In the lab, MnGe (B20 cubic, P213) shows an ordered moment of 1.83 μB (for Mn, 10 K, neutron powder diffraction). We ran r2SCAN on manganese monogermanide (space group P6/mmm) (AFM, alternating (0001) planes) and found that its average DOS within approximately ±0.4 eV of the Fermi level is 0.550 states/eV per atom, its highest spin moment of any atom is 2.428 μ_B and its energy relative to the FM-initialized state is 44.94 meV per Mn atom.
We ran HSE06 on Nb$_3$Mo$_{13}$ (space group Amm2) (under an applied pressure of 5 GPa) and found that its average DOS within approximately ±0.4 eV of the Fermi level is 0.432 states/eV per atom.
When PbRuO$_3$ (space group P6$_3$/mmc) is calculated with r2SCAN, the average DOS within approximately ±0.4 eV of the Fermi level is 0.639 states/eV per atom.
When ordered PbSe$_{0.8}$Te$_{0.2}$ (space group P3m1) (lattice parameters set to Hg$_5$Se$_4$Te values) is calculated with PBEsol, the average DOS within approximately ±0.4 eV of the Fermi level is 0.289 states/eV per atom.
We ran PBEsol on NbCo$_2$ (space group P6$_3$/mmc) ((0001) plane strained biaxially by +1.6%, remaining dimensions unchanged) and found that its average DOS within approximately ±0.4 eV of the Fermi level is 1.484 states/eV per atom, its degree of spin polarisation around E$_F$ is -8.45 %, its highest spin moment of any atom is 0.892 μ_B, its strain energy per atom is 10.06 meV/atom and its direction-averaged in-plane stress σ$_{ip}$ (positive for tension) is 8.185 GPa.
When Ge$_3$Sc$_2$Se$_3$Te$_3$ (space group R3m) (+3.6% biaxial strain parallel to (0001)) is calculated with HSE06, the average DOS within approximately ±0.4 eV of the Fermi level is 0.177 states/eV per atom.
When Fe4N3 (space group I4/mmm) (spins alternating (100) planes) is calculated with PBEsol, the average DOS within approximately ±0.4 eV of the Fermi level is 1.103 states/eV per atom, the highest spin moment of any atom is 1.826 μ_B and the energy relative to the ferromagnetically initialized state is 15.38 meV per Fe atom.
When Hf2RuAl3 (space group P63/mmc) is calculated with r2SCAN, the average DOS within approximately ±0.4 eV of the Fermi level is 0.676 states/eV per atom, the Hill shear modulus is 98.60 GPa, the E$_{VRH}$ is 244.1 GPa, the elastic stiffness coefficient c$_{11}$ is 264.4 GPa, the elastic stiffness coefficient c$_{12}$ is 98.41 GPa and the elastic stiffness coefficient c$_{13}$ is 93.39 GPa.